SrBe2F6 (space group Fmm2) by HSE06 hybrid DFT → calculated minimum direct energy gap 9.90 eV
K2MnCrO4 (space group I-4) by r2SCAN meta-GGA → maximum atomic magnetic moment μ_max 3.82 Bohr magnetons, μ_0M 0.28 T
α-ClCs (space group Pm-3m, no. 221) by HSE06 hybrid DFT → calculated minimum direct energy gap 6.66 eV [observed: band gap = 8.3 eV (ClCs type, mostly low-temperature values)]
rhombohedral NaO12P3Sn4 (space group R3c, no. 161) by r2SCAN meta-GGA → electronic contribution to the dielectric constant from r2SCAN 3.37
Rb2VCl4 (space group Cmcm) by r2SCAN+rVV10 → maximum atomic magnetic moment μ_max 2.31 Bohr magnetons, μ_0M 0.00 T, FM stabilisation energy against the most favourable competing order -243 meV per magnetic atom
rhombohedral AuBa2CuO2 (space group R-3m, no. 166) by HSE06 hybrid DFT → calculated band gap 2.46 eV
K3Cu4Co2S6 (space group C2/m) by r2SCAN meta-GGA → net magnetization 0.00 μ_B/atom
BOF (space group Pmn21) by HSE06+D3 → E_form -2.67 eV/atom [observed: BOF (phase not stated): formation enthalpy = -2.826 eV/atom (298.15 K, solution calorimetry)]
orthorhombic Cl5Cs2HV2 (space group Amm2, no. 38) by r2SCAN+U+rVV10 → E_form -1.69 eV/atom
tetragonal LaO4SrV (space group I4mm, no. 107) by HSE06 hybrid DFT → E_g^HSE06 1.98 eV
orthorhombic B2W (space group Pmmn, no. 59) by DFT (PBE) → net magnetization 0.00 μ_B/atom
orthorhombic BaLu2O4 (space group Pnma, no. 62) by DD-r2SCANH with spin-orbit coupling → calculated band gap 5.70 eV
orthorhombic SmZn3 (space group Pnma, no. 62) by DFT (PBE) (remark: 4f levels left out) → calculated band gap 0.00 eV
cubic FeN (space group F-43m, no. 216) by r2SCAN meta-GGA → net magnetization 0.00 μ_B/atom
Be2(BO3)F (space group R32) by r2SCAN meta-GGA → volume per atom 10.1 Å³/atom [observed: Be2(BO3)F (C2/c): volume = 10.13 Å³/atom (diffraction)]
orthorhombic CsF6Fe2 (space group Imma, no. 74) by HSE06 hybrid DFT → calculated band gap 1.46 eV
tetragonal C5NbNi2Sc2 (space group I4/mmm, no. 139) by r2SCAN meta-GGA → E_form -0.42 eV/atom
VCrP (space group P4/nmm), no spin by DFT (PBE) → shear elastic modulus 59 GPa, elastic modulus (E) 162 GPa
tetragonal CaCl4Pd (space group P-421m, no. 113) by HSE06 hybrid DFT → calculated band gap 1.87 eV
tetragonal BrGd2IO2 (space group P4mm, no. 99) by r2SCAN+rVV10 → maximum atomic magnetic moment μ_max 6.85 Bohr magnetons, μ_0M 0.00 T, FM stabilisation energy against the most favourable competing order -5 meV per magnetic atom
Ni2TaGa (space group Fm-3m) by r2SCAN meta-GGA → net magnetization 0.00 μ_B/atom
triclinic Li8O25Tc6 (space group P1, no. 1) by r2SCAN meta-GGA → signed distance to the hull of all other phases (positive above) 30 meV per atom
tetragonal Co2La2O3Se2 (space group I4/mmm, no. 139) by r2SCAN meta-GGA → density 6.56 g/cm³
Mn2OF2 (space group P-1) by r2SCAN+U → density 4.15 g/cm³, signed distance to the hull of all other phases (positive above) 82 meV per atom
cubic H3Li6N (space group Pm-3n, no. 223) by DFT (PBE) → volume per atom 12.0 Å³/atom
Cs2CdO2 (space group I4/mmm) by DFT (PBE) → E_form -1.08 eV/atom
monoclinic Cl2Pd3S3Se (space group Cm, no. 8) by r2SCAN+rVV10 → net magnetization 0.00 μ_B/atom
cubic HgNTi3 (space group Pm-3m, no. 221) by DFT (PBE) → maximum atomic magnetic moment μ_max 0.18 Bohr magnetons, μ_0M 0.13 T, absolute DOS spin polarization at E_F 3 %, FM stabilisation energy against the most favourable competing order 0.0 meV per magnetic atom
Ta5RuB4 (space group P4/m) by DFT (PBE) → density 14.16 g/cm³, signed distance to the hull of all other phases (positive above) 59 meV per atom, cohesion energy 7.90 eV/atom, density of states at the Fermi level 0.50 per eV per atom
hexagonal CaCo2MnO6 (space group P-6c2, no. 188) by r2SCAN meta-GGA → net magnetization 0.30 μ_B/atom
KCu6As3 (space group Cm) by DFT (PBEsol) → volume per atom 18.4 Å³/atom
cubic NiO6PoRa2 (space group Fm-3m, no. 225) by r2SCAN+U → E_form -1.89 eV/atom